First-principles data

[r2SCAN+SOC] NbPd2 (Fmmm): calculated energy band gap = 0.0 eV
[PBE0] LaScO3 (P-6m2): calculated energy band gap = 3.7 eV [measured: LaScO3 (Pnma): band gap = 6.0 eV (onset of optical conductivity)]